Simulation summary

With r2SCAN+rVV10, we obtain for Ba4Fe2S4I5 (I4/m, No. 87) a shortest Fe–S bond length of 2.26 angstrom, a shortest Ba–S bond length of 3.20 angstrom and a shortest Ba–I bond length of 3.54 angstrom.

With r2SCAN with spin–orbit coupling, we obtain for CrMn2SbN (P4/mmm) a MCA constant of -0.80 MJ/m³ and a magnetocrystalline energy of -0.12 meV per magnetic atom.

Calculations on EuY2Te4 (P2/m, No. 10) with r2SCAN+rVV10 yield an E_f of -1.76 eV atom⁻¹.

With r2SCAN meta-GGA, we obtain for K2TcO4 (C2/m, No. 12) an avg. Bader vol. (K) of 19.6 Å3, an avg. Bader vol. (Tc) of 12.7 Å3 and an avg. Bader vol. (O) of 18.4 Å3.

With r2SCAN+rVV10, we obtain for C4H8Br4Si (P-42_1c, No. 114) an electron DOS effective mass of 2.4 mₑ, an effective conduction band density of states (300 K) of 9.1e+19 per cm³, an energy separation to the next conduction band of 0.00 eV, an effective mass of holes of 9.5 mₑ, a hole DOS effective mass of 23 mₑ and a valence band effective density of states Nv at 300 K of 2.7e+21 per cm³.

Calculations on BaAmO3 (Imma) with r2SCAN meta-GGA yield a computed bandgap of 0.27 eV.

Calculations on C16H28Cl2F6P2Pd (P-1, No. 2) with r2SCAN+rVV10 yield an avg. Bader vol. (Pd) of 21.1 Å3, an avg. Bader vol. (C) of 9.1 Å3, an avg. Bader vol. (P) of 10.1 Å3, an avg. Bader vol. (H) of 6.7 Å3, an avg. Bader vol. (Cl) of 29.8 Å3 and an avg. Bader vol. (F) of 15.5 Å3.

With r2SCAN meta-GGA, we obtain for Y3Co3Al4 (Pnma, No. 62) an atomic volume of 18.0 Å³/atom.

Calculations on RbBiMnTe3 (P21/m) with r2SCAN+rVV10 shifted to the HSE06 gap yield a n (λ = 589 nm, E at 24° to c) of 3.06, a principal refractive index at 589 nm (42° from a) of 3.66 and a refractive index nb at 589 nm of 3.87.

Calculations on Y4CuTe (Pnma) with r2SCAN meta-GGA yield a total spin moment (SOC included) of 1.78 μB per formula unit.

Calculations on LaV4Fe8 (I4/mmm) with r2SCAN meta-GGA yield a 3d orbital population per Fe atom (occupied states) of 6.7 and an occupied Fe 3d band centre relative to EF of -2.66 eV.

With r2SCAN meta-GGA, we obtain for Cr5Co6Ru (Cmmm, No. 65) a shortest Cr–Co bond length of 2.46 angstrom and a shortest Co–Ru bond length of 2.48 angstrom.

With r2SCAN meta-GGA, we obtain for Ba2Ag2NiO2Se2 (I4/mmm) a K0 of 69 GPa.

Calculations on Fr2RaZn3F12 (R-3m) with r2SCAN meta-GGA yield a zinc site moment of 0.22 Bohr magnetons.

Calculations on TiSi (Cmcm, No. 63) with r2SCAN meta-GGA yield a shear modulus of 98.6 GPa, a Young's modulus (Y) of 244 GPa, a Poisson ratio (ν) of 0.24, a D_calc of 4.27 g/cc, an incompressibility K of 153 GPa and a Ranganathan–Ostoja-Starzewski anisotropy index of 0.72. When TiSi (Pnma) is measured, the Young's modulus is 264 GPa (polycrystal, nanoindentation at 50 mN) and the density is 4.21 g/cm³ (X-ray).

Calculations on LiInTeSe (Cc, No. 9) with r2SCAN+rVV10 yield a me* at 8° from [10−1] of 0.23 mₑ, a me* along b of 0.25 mₑ and a me* at 3° from [101] of 0.30 mₑ.